- InAgSe<sub>2</sub> (#43): DFT (PBEsol) average volume per atom 27.3 Å^3/atom [experiment: InAgSe2 (I-42d): volume = 27.00 Å³/atom (diffraction)]
- IrAg<sub>2</sub>SrF<sub>8</sub> (#10): DFT (r2SCAN) average volume per atom 14.5 Å^3/atom
- NbRu5Si4 (P4/mmm): PET-OMat-S (machine-learned potential) average volume per atom 13.3 Å^3/atom
- Ir<sub>6</sub>TiHf<sub>2</sub>Sc<sub>3</sub> (#65): DFT (r2SCAN) average volume per atom 16.7 Å^3/atom
- HgSe (#136): DFT (r2SCAN) average volume per atom 31.3 Å^3/atom [experiment: HgSe (F-43m): volume = 27.98 Å³/atom (diffraction)]
- hcp Lu, uniaxial [11-20] strain of +1.5%: DFT (PBEsol) average volume per atom 27.8 Å^3/atom [experiment: unstrained Lu (P63/mmc): volume = 29.50 Å³/atom (diffraction)]
- Sn<sub>2</sub>MoHfS<sub>8</sub> (#12), +0.8% isotropic strain within the (001) plane: DFT (PBEsol) average volume per atom 22.5 Å^3/atom
- Zn<sub>2</sub>CdMgO<sub>4</sub> (#160), +3% isotropic strain within the (11-20) plane: DFT (r2SCAN) average volume per atom 13.3 Å^3/atom
- HfZrO4 (P-4m2), +1.2% biaxial strain in the (001) plane: rev-vdW-DF2 average volume per atom 11.4 Å^3/atom
- In<sub>3</sub>AlS<sub>4</sub> (#12), ordered Cm structure with 50% unlike-atom pairs: DFT (PBEsol) average volume per atom 22.5 Å^3/atom
- C<sub>10</sub>H<sub>10</sub>F<sub>6</sub>IN<sub>2</sub>P (#12), -1.5% isotropic strain within the (100) plane: r2SCAN+D3(BJ) average volume per atom 11.5 Å^3/atom [experiment: unstrained C10H10F6IN2P (C2/m): volume = 12.43 Å³/atom (170 K, diffraction)]
- Ni<sub>2</sub>Nb<sub>5</sub> (#139), 8 GPa: PET-MAD-S 1.6 (machine-learned potential) average volume per atom 15.2 Å^3/atom
- Al<sub>2</sub>Cu<sub>5</sub> (#139), 2.5 GPa: DFT (r2SCAN) average volume per atom 12.0 Å^3/atom
- InHfMg<sub>2</sub> (#123): DFT (r2SCAN) average volume per atom 21.0 Å^3/atom
- Nb<sub>11</sub>Ti (#71), 8 GPa: PET-OMat-S (machine-learned potential) average volume per atom 17.4 Å^3/atom
- Zr5BSn3 (P63/mcm): DFT (PBEsol) average volume per atom 19.9 Å^3/atom